- lead bismuth tantalum oxide (Pb₂BiTaO₆) (Amm2), -2.25% (001) biaxial strain: GLLB-SC (remark: doubtful) hole eff. mass (directional harmonic avg.) 0.814 mₑ
- lithium magnesium aluminum fluoride (LiMgAlF₆) (P312): DFT (PBEsol) VRH shear modulus G 55.45 GPa, Young's modulus E in the Hill approximation 138.2 GPa, elastic modulus C11 162.7 GPa, elastic modulus C12 55.61 GPa, elastic modulus C13 58.71 GPa
- zirconium tantalum carbide (Zr₅TaC₄) (P3m1), at a pressure of 4.5 GPa: DFT (PBEsol) average DOS within approximately ±0.2 eV of the Fermi level 0.518 states/eV per atom
- ZrSi₃C₂Ge₂ (R3m): DFT (PBE) average DOS within approximately ±0.2 eV of the Fermi level 0.372 states/eV per atom
- ordered PbS₀.₅Se₀.₅ (R-3m): DFT (PBE) calculated direct band gap 0.323 eV [experiment: PbS0.5Se0.5 (alloy, Fm-3m): band gap = 0.33 eV (300 K)]
- ordered GaSb₀.₈As₀.₂ (R3m): DFT (PBEsol) calculated band-gap energy 0.00 eV [experiment: GaSb0.8As0.2 (alloy, F-43m): band gap = 0.68 eV (polycrystal, 300 K, optical)]
- titanium tungsten nickel silicide (TiWNi₂Si₄) (P2/m), at a pressure of 2 GPa: DFT (PBEsol) calculated band-gap energy 0.00 eV
- yttrium nickel carbide (YNiC₂) (Amm2), -1% (001) biaxial strain: LAK calculated band-gap energy 0.00 eV
- molybdenum iron phosphide (MoFeP₂) (P-3m1): PBE+SOC average DOS within approximately ±0.2 eV of the Fermi level 0.640 states/eV per atom, Fermi velocity averaged over the Fermi surface 2.945 10⁵ m/s
- Hg2GeSe4 (I-4), +1.5% biaxial strain in the (100) plane, other dimensions held: DFT (PBEsol) energy difference ΔE with respect to the unstrained lattice 2.309 meV atom⁻¹, mean in-plane stress (negative in compression) 0.984 GPa
- CdHgZnTe3 (P3m1), -3.6% biaxial strain in the (0001) plane: DFT (PBEsol) (remark: without LO-TO splitting) ω_max(Γ) 185 cm⁻¹
- ordered Si₀.₅Ge₀.₁₂₅Sn₀.₃₇₅ (P2), [010] axis strained uniaxially by +1%: DFT (r2SCAN) average DOS within approximately ±0.2 eV of the Fermi level 0.016 states/eV per atom, energy difference ΔE with respect to the unstrained lattice 0.652 meV atom⁻¹, uniaxial stress (tension positive) 0.879 GPa
- CuSbS₂ (R3m): PET-OMat-S (machine-learned potential) volume 22.6 A^3/atom [experiment: CuSbS2 (Pnma): volume = 20.69 Å³/atom (diffraction)]
- indium gallium oxide (InGaO₃) (R-3): MACE-MPA-0 (machine-learned potential) volume 11.5 A^3/atom [experiment: InGaO3 (P63/mmc): volume = 11.42 Å³/atom (diffraction)]
- CaSb₂TiS₆ (R3): DFT (PBE) (remark: doubtful) electron effective mass 1.55 mₑ
- chromium tantalum nitride (CrTaN₂) (P4/mmm), ↑↓↑↓ spin stacking of (100) planes: WC average DOS within approximately ±0.4 eV of the Fermi level 0.560 states/eV per atom, maximum spin magnetic moment on a single atom 2.218 Bohr magnetons
- Zn2SO4 (P2/c), +0.75% biaxial strain in the (001) plane: DFT (LDA) electron effective mass 0.39 mₑ
- β-Y₂Si₂O₇ (C2/m), [010] axis strained uniaxially by +1.5%: DFT (PBE) (remark: without LO-TO splitting) ω_max(Γ) 1047 cm⁻¹
- CsSnI2Br perovskite (P4/mmm), -0.75% uniaxial strain along [100]: DFT (PBEsol) (remark: without LO-TO splitting) ω_max(Γ) 60 cm⁻¹
- La2AgCuSi2 (P-6m2), -0.8% uniaxial strain along [0001]: PBE+D3 average DOS within approximately ±0.2 eV of the Fermi level 0.619 states/eV per atom, energy difference ΔE with respect to the unstrained lattice 0.207 meV atom⁻¹, uniaxial stress (tension positive) -0.579 GPa
- iron cobalt boride (Fe₃CoB₄) (Pm), [001] axis strained uniaxially by +1%: DFT (r2SCAN) net magnetization 0.67 Bohr magnetons per atom
- gallium vanadium oxide (GaVO₄) (Cmmm): DFT (r2SCAN) electron effective mass 0.79 mₑ
- ScPbSe2I (I-4m2): MACE-MPA-0 (machine-learned potential) lowest Γ-point phonon frequency excluding acoustic modes (imaginary reported as negative) 31.28 cm⁻¹
- wüstite (FeO), +3.38% [110]/[001] shear strain: DFT (r2SCAN) average DOS within approximately ±0.2 eV of the Fermi level 0.610 states/eV per atom, Fermi velocity averaged over the Fermi surface 3.190 10⁵ m/s, spin polarization near EF -99.93 %, maximum spin magnetic moment on a single atom 3.678 Bohr magnetons, energy difference ΔE with respect to the unstrained lattice 1.477 meV atom⁻¹, stress in shear 1.495 GPa [experiment: FeO (Fm-3m): ordered moment = 4.03 μB (for Fe, for the composition Fe₀.₉₉O, at 8 K, by neutron diffraction, on a powder)]